Tl2ZnSiTe4 (space group I-42m)
functional: hybrid DFT (HSE06)
computed minimum direct energy gap: 1.023 eV

thallium zinc fluoride Tl2ZnF4 (space group I4/mmm), (100) facet, 8.2 Å thick film
functional: HISS
computed minimum direct energy gap: 5.558 eV

ordered Si0.5Ge0.5(0001) slab (space group P-6m2), 6.4 Å slab, dangling bonds saturated with H
functional: DFT-LDA
computed minimum direct energy gap: 1.135 eV

aluminum nitride(110) slab (space group P42/mnm), 5.6 Å thick film
functional: DFT-LDA
computed minimum direct energy gap: 1.998 eV
observed: AlN (F-43m): smallest direct gap 5.93 eV (film, spectroscopic ellipsometry)

ordered In0.8Al0.2P0.2As0.8(100) slab (space group I-4m2), 8.4 Å thick film
functional: HISS
computed minimum direct energy gap: 2.005 eV

SbS2 (space group C2/m), sheet, 1 layer
functional: GW (G0W0@r²SCAN)
computed minimum direct energy gap: 2.989 eV

ordered AlAs0.6Sb0.4(11-20) slab (space group R3m), 8.3 Å thick film
functional: DFT (r2SCAN)
computed minimum direct energy gap: 1.513 eV

ScTaO4 (space group P2/m), sheet, 1 layer
functional: HSE06+D3(BJ)
computed minimum direct energy gap: 5.184 eV

RuSeTe (space group P21/c), (100) surface, 12.3 Å film
functional: DFT (PBEsol)
remark: doubtful: the gap is so narrow that the bands may be crossed or inverted
computed minimum direct energy gap: 0.151 eV

ordered In0.2Ga0.8P0.2As0.8(100) slab (space group Imm2), 8.1 Å thick film
functional: PBEsol+D3(BJ)
computed minimum direct energy gap: 1.125 eV

ZnInNO (space group Pmc21)
functional: evGW0@r²SCAN
computed minimum direct energy gap: 0.878 eV

B3N2P (space group I-4m2)
functional: r²SCAN+D3(BJ)-ATM
computed minimum direct energy gap: 1.948 eV

hafnium zirconium tin selenide HfZrSnSe6 (space group R3), 2D sheet, 1 monolayer
functional: DFT (PBEsol)
remark: doubtful: the gap is so narrow that the bands may be crossed or inverted
computed minimum direct energy gap: 0.571 eV

In3N2P(100) slab (space group Imm2), 7.4 Å thick film
functional: HISS
computed minimum direct energy gap: 1.948 eV

Ga2GeSe (space group I-42d)
functional: vdW-DF-cx
computed minimum direct energy gap: 0.343 eV

Al3P2Sb(010) slab (space group Imm2), 12.1 Å thick film
functional: hybrid DFT (HSE06)
computed minimum direct energy gap: 1.471 eV

NaAsS2(001) slab (space group C2/c), 13.7 Å thick film
functional: hybrid DFT (HSE06)
computed minimum direct energy gap: 1.949 eV
observed: bulk NaAsS2 (P21/c): band gap 2.23 eV

silver thallium sulfide AgTlS (space group Pnma), (010) facet, 6.5 Å thick film
functional: MS0
computed minimum direct energy gap: 1.227 eV

SrAg2S2 (space group P-3m1), (0001) surface, 13.8 Å film
functional: HISS+SOC
computed minimum direct energy gap: 2.306 eV

Ge3SeTe2(11-20) slab (space group P3m1), 10.2 Å thick film
functional: hybrid DFT (HSE06)
computed minimum direct energy gap: 1.302 eV

mercuric sulfide(100) slab (space group Pmn21), 9.6 Å thick film
functional: hybrid DFT (HSE06)
computed minimum direct energy gap: 1.012 eV
observed: bulk HgS (cinnabar (alpha), P3121): band gap 2.1 eV (direct)

uranyl difluoride (space group R-3m), 2D sheet, 3L
functional: HSE06+D3(BJ)
computed minimum direct energy gap: 5.020 eV
direction-averaged hole mass m_h (harmonic mean): 5.215 mₑ

strontium gold bismuth selenide SrAuBiSe3 (space group P21/m), (110) facet, 10.8 Å thick film
functional: hybrid DFT (HSE06)
computed minimum direct energy gap: 1.108 eV

Ba2MgF6 (space group P-3m1)
functional: hybrid DFT (HSE06)
computed minimum direct energy gap: 9.730 eV